First-principles data

r2SCAN predicts that Ta2TiWCo8 in P-4m2 has a V/N of 12.6 Å^3/atom.
r2SCAN predicts that RuZrSr2O6 in I4/m has a lattice parameter a of 5.659 angstrom, a lattice parameter c of 8.116 angstrom, a ρ_calc of 5.923 g/cm^3 and an average nearest-neighbor distance ⟨d_NN⟩ of 2.121 angstrom.
r²SCAN+SOC gives MgCoFe2B in P4/mmm a magnetic moment of 1.16 μ_B/atom.
rev-vdW-DF2 predicts that MoWAs2Br2 in P3m1 ((0001) biaxial strain, ε_∥ = +2%, ε_⊥ = 0) has a calculated energy gap of 0.52 eV.
PBEsol predicts that TlZn2I5 in C2 (remark: doubtful) has an electron effective mass of 0.64 m0.
PET-MAD-S 1.6 (machine-learned potential) predicts that Ba2TlSbO6 in Fm-3m (-3% biaxial strain in the (001) plane) has a V/N of 14.4 Å^3/atom.
r2SCAN gives Ru5Mo3 in P4/mmm (on the lattice of W5Mo3) a bulk modulus B_0 of 177 GPa.
PET-OMat-S (machine-learned potential) gives In8CuAgNi2 in P422 a modulus of rigidity (Hill average) of 9.47 GPa, an E_Hill of 27.06 GPa, a C11 of 84.82 GPa, a C12 of 50.33 GPa, a C13 of 52.89 GPa and a C33 of 83.85 GPa.
r²SCAN-L gives ScGaN2 in R-3m a calculated lowest direct band-gap energy E_dir of 2.979 eV.
GW (G0W0@PBEsol) gives Sn4Se3SC4N4F4 in Pm a calculated lowest direct band-gap energy E_dir of 4.178 eV.
vdW-DF-C09 predicts that TiAg6Al in Pmm2 has a magnetic moment of 0.05 μ_B/atom.
HSE06 predicts that Hg3PbSSe3 in P3m1 has a formation energy per atom of -0.29 eV atom⁻¹.
HISS predicts that NbB4 in Immm has a bulk modulus B_0 of 268 GPa.
LDA predicts that Ir3MnSc2 in P-3m1 has a density of states within about 0.2 eV of the Fermi energy of 0.434 states/eV per atom, a spin polarization near the Fermi level of 62.21 % and a maximum atom-resolved spin moment of 3.491 μB.
PBEsol+SOC predicts that Ba2SrRuO6 in Fm-3m has a magnetic moment of 0.19 μ_B/atom.
MACE-MPA-0 (machine-learned potential) gives K2S5 in C2/m a min. optical phonon freq. at Γ (imag. as negative) of -221.4 1/cm.
MS0 predicts that anatase TiO2 (uniaxial strain ε = -0.5% along [100]) has a V/N of 11.5 Å^3/atom. When unstrained TiO2 (I41/amd) is measured, the volume is 12.01 Å³/atom (diffraction).
LDA predicts that L21 SnCuNi2 (under biaxial strain of -2% in the (111) plane) has a density of states within about 0.2 eV of the Fermi energy of 0.490 states/eV per atom, an average Fermi velocity of 6.664 10⁵ m/s, a strain-induced change in total energy of 11.19 meV/atom and a mean in-plane normal stress in the tension-positive convention of -7.239 GPa.
HSE06 gives Cu8Ni2RhRu in I4/mmm a density of states within about 0.4 eV of the Fermi energy of 0.363 states/eV per atom and a maximum atom-resolved spin moment of 1.999 μB.
r²SCAN+D3(BJ) gives Ta3Bi4LiO14 in C2/c an electron effective mass of 1.34 m0.
HISS predicts that C10H4Br4N2 in Cc (at 4 GPa) has a calculated energy gap of 4.20 eV.
PET-OMat-S (machine-learned potential) gives Al4CoCr3 in P4/mmm a V/N of 13.3 Å^3/atom.
r2SCAN predicts that a freestanding sheet of ScGeBiTe4 (ε_biax = +0.5% in plane) has an electron effective mass of 0.51 m0.
HSE06+D3 gives C3H2F6O4S2 in P2_1 (pressure: 4 GPa) a lattice parameter a of 4.767 angstrom, a length of lattice vector b of 8.606 angstrom, a lattice parameter c of 8.714 angstrom, a ρ_calc of 2.629 g/cm^3, an average nearest-neighbor distance ⟨d_NN⟩ of 1.313 angstrom and a shortest S nearest-neighbour distance of 1.409 angstrom. In the lab, C3H2F6O4S2 (P21) shows a = 5.429, b = 9.24, c = 9.298 Å (294 K, X-ray diffraction, on the paper's own axes).